formula	space group	case	theory	average volume per atom [A^3/atom]	measured
NaLuTiO4	P4/nmm	-	hybrid DFT (HSE06)	12.1	-
Co2(BO3)(CO3)	P-1	-	DFT (r2SCAN)	8.8	-
Cs4BaU3O12	Im-3m	-	DFT (r2SCAN)	18.2	-
potassium hexabromoselenate	Fm-3m	-	DFT (r2SCAN)	32.2	volume 30.91 Å³/atom (diffraction)
CaLu2O4	R3m	-	DFT (r2SCAN)	13.7	CaLu2O4 (Pnma): volume 13.29 Å³/atom (diffraction)
lithium sulfide	P6_3/mmc	-	hybrid DFT (HSE06)	13.9	Li2S (Fm-3m): volume 15.62 Å³/atom (diffraction)
Ti3Rh5	Pbam	-	DFT (PBE)	14.6	volume 14.24 Å³/atom (diffraction)
Fe5Al3O12	P1	-	DFT (r2SCAN)	9.5	-
LiNiVF7	C2	-	r²SCAN+U	11.1	-
magnesium nitride	R-3c	-	DFT (r2SCAN)	12.0	-
MgVO3	Cmcm	-	DFT (PBE)	14.2	MgVO3 (Cmmm): volume 13.88 Å³/atom (diffraction)
Ba2C2S	P4/nmm	-	DFT (r2SCAN)	27.3	-
K2CuO2	Ibam	-	DFT (r2SCAN)	16.6	-
LiInS2	R32	-	DFT (PBE)	29.2	LiInS2 (Pna21): volume 22.43 Å³/atom (diffraction)
LaCu3O4	Pm-3n	-	DFT (r2SCAN)	11.9	-
AlPO4	P-43n	-	DFT (r2SCAN)	19.4	volume 20.21 Å³/atom (20 K, diffraction)
BaI2	Pnma	-	DFT (PBE)	59.4	-
SrCaMnP2	Cc	-	DFT (r2SCAN)	23.8	-
NaRhSe2	P-3m1	-	DFT (r2SCAN)	20.4	-
RhUTe	I4/mmm	-	DFT (PBE)	23.2	-
lutetium oxyhydride	P4/nmm	-	r²SCAN+rVV10	12.1	-
ScTi2CuB5	Cmcm	spin polarization neglected	DFT (r2SCAN)	9.8	-
Sc3Ru2Si3	Cmcm	-	DFT (r2SCAN)	16.8	-
Cs3Ba2SbBr4	R-3m	-	r²SCAN+rVV10	44.7	-
VReGe2As2	P21/m	-	DFT (r2SCAN)	16.1	-
Rb2ScReO6	P-31c	-	DFT (r2SCAN)	16.2	-
SrZnAl2Si	I4mm	-	DFT (r2SCAN)	20.0	-
Cs3MnO4	P2_1/m	-	r²SCAN+U	22.9	-
Li4(PO4)F	P-1	-	DFT (r2SCAN)	9.8	-
LaCuOSe	P4/nmm	-	hybrid DFT (HSE06)	18.2	volume 18.19 Å³/atom (diffraction)
NaMn2O4	C2/m	-	DFT (PBE)	11.2	-
AlSi2N3H2	Cmc21	-	DFT (PBE)	12.7	-